In experiments on PbTe0.5Se0.5 (alloy, Fm-3m), the band gap is 0.3 eV (300 K, optical gap).
Q: What does LAK give for ordered PbTe0.5Se0.5 in #123?
A: The calculated E_gap is 0.85 eV.

Q: What does LAK give for tetragonal ZrO2(100) (7.2 Å thick film)?
A: The ionization energy is 6.22 eV.

Q: What does GGA-PBE give for ordered Hf0.5Ti0.5O2(001) in #13 (5.1 Å thick film)?
A: The surface formation energy is 1.04 J m⁻².

Task: estimate the r²SCAN+D3(BJ) result for a neutral missing sulfur atom (V_S) (site 7 of 7) in ordered Ta0.75Nb0.25S1.75Se0.25 in #156 (36-atom supercell, referenced to the pure elements).
Answer: E_form 2.52 eV

Q: What does GGA-PBEsol give for MoFePt2(110) in #123 (5.7 Å thick film)?
A: The electronic DOS in a window of about ±0.2 eV centered on the Fermi energy is 0.972 states/eV per atom and the largest local spin magnetic moment μ_spin is 3.062 μB.

Task: estimate the PBE+D3(BJ) result for a sheet of MoSeS in C2/m (1 layer).
Answer: E_vac − E_CBM 3.89 eV

Q: What does GGA-PBE give for Sn substituting for Ga in GaAs in P-3m1 (1 in 18)?
A: The lattice parameter a is 3.800 Å, the c is 6.433 Å, the average bond length at the dopant site (6 nearest neighbors) is 2.816 Å and the change in average atomic volume is 1.483 %.

Task: estimate the r²SCAN result for L12-ordered Au3Ag(111) (9.4 Å thick film).
Answer: workfunction 4.93 eV

Q: What does GGA-PBEsol give for ordered Hf0.5Zr0.5N in #187 (remark: without LO-TO splitting)?
A: The highest Γ-point phonon frequency is 656 cm-1.

Q: What does HSE06@PBE give for the (010) surface of CdHgZnTe3 in Imm2 (4.5 Å film)?
A: The ionization energy is 5.62 eV.

Task: estimate the GGA-PBE result for a neutral S-on-W antisite in a sheet of WMoS4 (36-atom cell, from the pure elements).
Answer: E_form 6.03 eV

Q: What does PET-OMat-S (machine-learned potential) give for neutral indium on the strontium site (In_Sr) in SrIn2P2 in #194 (30-atom supercell, referenced to the pure elements)?
A: The E_form is 2.79 eV.

Experimentally, PdCu3 (Pm-3m) has a volume of 12.56 Å³/atom (diffraction).
Q: What does SevenNet-l3i5 (machine-learned potential) give for Cu3Au-type PdCu3?
A: The cell volume per atom is 12.8 A^3/atom.

Q: What does r²SCAN give for InAl2AsSb2(11-20) in #156 (8.7 Å thick film) (remark: doubtful: it includes the strain energy of another functional's geometry)?
A: The surface formation energy is 0.50 J m⁻².

Task: estimate the GGA-PBE result for ordered Sn0.5Si0.5C in #186.
Answer: C13 57.17 GPa, C33 387.3 GPa and C44 97.90 GPa

Q: What does PW91 give for W2Mo(10-10) in #164 (15.4 Å thick film)?
A: The workfunction is 4.36 eV.

Q: What does HSE06@PBE give for the (11-20) surface of Sn2GeSeTe2 in P3m1 (6.4 Å film)?
A: The calculated E_gap is 0.63 eV.

Q: What does rSCAN give for a substitutional lead impurity at the antimony site (Pb_Sb) (site 2 of 2) in a sheet of GeSb2Te4 (25% Pb-doped) (remark: doubtful)?
A: The workfunction is 5.11 eV.

Q: What does HSE give for ordered Cd0.5Hg0.5S0.5Te0.5(11-20) in #160 (4.4 Å thick film)?
A: The E_vac − E_CBM is 3.54 eV.

Q: What does GGA-PBE give for TaVN2(11-20) in #187 (8.5 Å thick film)?
A: The magnetization M is 0.16 μB/atom.

Task: estimate the GGA-PBEsol result for a neutral missing titanium atom (V_Ti) in ScTiCo4 in #216 (calculated in a cell of 24 atoms).
Answer: electronic DOS in a window of about ±0.4 eV centered on the Fermi energy 1.318 states/eV per atom, spin polarisation of the electronic states near the Fermi level -35.45 %, total spin moment per cell 11.89 μB and largest local spin magnetic moment μ_spin 1.095 μB

Q: What does DFT-LDA give for ordered Sc0.5Al0.5N in #123 (remark: doubtful: it includes the strain energy of another functional's geometry)?
A: The E_form is -2.02 eV per atom.

Q: What does PET-MAD-S 1.6 (machine-learned potential) give for the (110) surface of SnS2 in I-42d (13.6 Å film)?
A: The surface formation energy is 0.61 J m⁻².

Experiment gives bulk ZnS0.5Te0.5 (alloy) a band gap of 2.36 eV.
Task: estimate the HSE06@PBE result for ordered ZnS0.5Te0.5(11-20) in #156 (6.1 Å thick film).
Answer: calculated E_gap 2.96 eV